r2SCAN meta-GGA gives MnCoPdNi in Pmmm (-3% biaxial strain in the (100) plane, other dimensions held) a DOS within ~0.2 eV of EF of 0.517 states/eV per atom, an average Fermi velocity of 4.793 10⁵ m/s, a spin polarisation of the electronic states near the Fermi level of -46.26 % and a max. atomic spin moment ms of 3.662 Bohr magnetons.
r2SCAN meta-GGA predicts that Au5Pd3Sn8 in P-3m1 has a volume of 21.7 A^3/atom.
MACE-MPA-0 (machine-learned potential) predicts that CsO6S2 in R-3m (remark: without LO-TO splitting) has a top zone-centre optical mode of 714 cm^-1.
DFT (PBE) gives HfO9Sr3Ti2 in P4/mmm (+2.25% biaxial strain in the (001) plane) a calculated electronic band gap of 1.70 eV.
In the lab, HfTiO4 (orthorhombic alpha-PbO2 type, disordered, Pbcn) shows a formation enthalpy of -2034 kJ/mol (powder, 298 K, oxide-melt solution calorimetry with tabulated oxide enthalpies). MACE-MPA-0 (machine-learned potential) predicts that ordered Hf0.5Ti0.5O2 in C2/m (C2/m order with 25% unlike pairs) has a ΔHf of -3.45 eV/atom.
optB88-vdW predicts that Li2NbO6Ta in R-3 has a calculated electronic band gap of 2.77 eV.
DFT-LDA predicts that Ca2O6ScV in I4/m (+1% biaxial strain in the (001) plane) has an E_strain of 2.069 meV atom⁻¹ and a half-trace of the in-plane stress tensor (compression negative) of 3.028 GPa.
PET-OMat-S (machine-learned potential) gives NaGaSSe in P3m1 (remark: doubtful: it includes the strain energy of another functional's geometry) a ΔHf of -0.24 eV/atom.
DFT-LDA gives a sheet of HfWSe2Te2 a DOS within ~0.2 eV of EF of 0.604 states/eV per atom.
revPBE+D3(BJ) predicts that a 2D slab of Bi3SbTe6 (+1.2% uniaxial strain along a shortest lattice vector) has a conduction band minimum below the vacuum level of 4.25 eV.
In the lab, HfS2 (P-3m1) shows a = 3.632 Å (CdI2 type) and a density of 6.03 g/cm³. PBE+D3(BJ) predicts that CdI2-type hafnium(IV) sulfide has a lattice parameter along the a axis of 3.598 angstrom, a lattice constant c of 5.756 angstrom, a density of 6.243 g/cm^3, a mean nearest-neighbour distance of 2.536 angstrom, a min. S–1NN distance of 2.536 angstrom and a maximum distance from S to its first-shell neighbors of 2.536 angstrom.
SevenNet-0 (machine-learned potential) predicts that AlKTe2 in P3m1 has a GH of 4.10 GPa, an aggregate Young's modulus Y (VRH) of 11.44 GPa, an elastic stiffness constant C11 of 27.00 GPa, an elastic stiffness constant C12 of 13.92 GPa, an elastic stiffness constant C13 of 10.29 GPa and an elastic stiffness constant C33 of 43.24 GPa.
PET-OMAD-S+D3(BJ) (machine-learned potential) predicts that Al4S2SeTe in P3m1 (at 6 GPa) has a volume of 20.5 A^3/atom.
r2SCAN meta-GGA predicts that Al2HfO6Pb in R32 has a volume of 10.4 A^3/atom.
HSE06@PBE gives BiLiO6Sn2 in P4/mmm a calculated minimum direct band gap of 4.251 eV.
GW (G₀W₀@PBE) gives BaO6PbZr2 in Pmm2 a calculated electronic band gap of 4.49 eV.